Computed values

Formula  Symmetry  Case  Theory  Volume per atom [Å^3/atom]  measured
tetragonal NiMgGe  No. 129  -  DFT (PBEsol)  15.5  NiMgGe (Pnma): volume = 15.25 Å³/atom (293 K, diffraction)
orthorhombic copper germanium sulphide  No. 44  +2.4% uniaxial strain along [001]  CHGNet 0.3.0 (machine-learned potential)  18.8  -
cubic Ni3PdZn4As4  No. 215  -  r2SCAN meta-GGA  15.4  -
Ac3LuO4Se2  Cm  -  DFT (PBEsol)  20.8  -
Mg2CaBN3  P63/mmc  -1% biaxial strain in the (0001) plane  LAK  14.3  -
wurtzite InN  P63mc  -  GFN1-xTB (tight binding)  17.4  volume = 15.39 Å³/atom (diffraction)
WMo2CoRu  Fmm2  -  HSE06 hybrid DFT  14.1  -
TaCo2Al  Fm-3m  -1.5% biaxial strain in the (001) plane  r2SCAN meta-GGA  12.8  -
tetragonal Ba2CrSbSO5  No. 107  -  OFR2  14.6  -
trigonal BaRhPO6  No. 149  -  HISS  13.1  -
tetragonal Ag2ScSn  No. 123  -  r2SCAN meta-GGA  19.9  -
monoclinic cesium bisulfide  No. 11  -  WC  29.3  -
rhombohedral Rb2K2HgP2  No. 166  -  r2SCAN meta-GGA  38.1  -
rhombohedral Ga5N4As  No. 160  -  DFT (PBEsol)  13.2  -
Ca2CuO3  Immm  -  vdW-DF-cx  12.4  volume = 12.56 Å³/atom (diffraction)
Sc2Ru3Ni  R-3m  -  r2SCAN meta-GGA  15.5  -